Computed values

[GGA-PBE] AsPTa2 (#187), P-6m2 order with 62% unlike pairs: mean atomic volume = 16.8 A^3/atom
[PET-OMat-S (machine-learned potential)] Ni3Sn4 (C2/m), -2% biaxial strain in the (100) plane: mean atomic volume = 17.9 A^3/atom; vs experimental value: unstrained Ni3Sn4 (C2/m): volume = 17.86 Å³/atom (diffraction)
[r²SCAN] HgSeTe2Zn2 (#156), +3% biaxial strain in the (10-10) plane: mean atomic volume = 29.8 A^3/atom
[PET-OMAD-S (machine-learned potential)] AsIn6P5 (#21), +3% biaxial strain in the (001) plane: mean atomic volume = 26.5 A^3/atom
[PET-OMat-S (machine-learned potential)] GeHfSi3V3 (#6): mean atomic volume = 14.6 A^3/atom
[r²SCAN] O9Pb3TiZr2 (#38), -3% biaxial strain in the (100) plane: mean atomic volume = 13.5 A^3/atom
[GGA-PBEsol] GaIn (#166): mean atomic volume = 22.0 A^3/atom
[GGA-PBEsol] N3TaTi2 (#8): mean atomic volume = 9.9 A^3/atom
[PET-OMat-S (machine-learned potential)] MoN2Ti (#194), -2% biaxial strain in the (0001) plane: mean atomic volume = 9.5 A^3/atom
[PET-OMat-S (machine-learned potential)] Co2Nb3NiRu6 (#25), at 8 GPa: mean atomic volume = 13.6 A^3/atom
[GGA-PBEsol] SrTiO3 (P4mm): mean atomic volume = 11.8 A^3/atom; vs experimental value: SrTiO3 (Pm-3m): volume = 11.91 Å³/atom (diffraction)
[optB88-vdW] half-Heusler titanium cobalt antimonide, -1.2% uniaxial strain along [110]: mean atomic volume = 16.9 A^3/atom